Calculated properties

r2SCAN+rVV10 gives orthorhombic indium vanadate a cell volume per atom of 13.3 Å3/atom. As measured, it has a volume of 13.53 Å³/atom (diffraction).

HSE06 predicts that thallium chloride (space group P6_3/mmc) has a calculated Eg of 2.82 eV. In experiments on TlCl (CsCl structure, Pm-3m), the band gap is 3.25 eV (4.2 K, indirect, X6+ to R6-).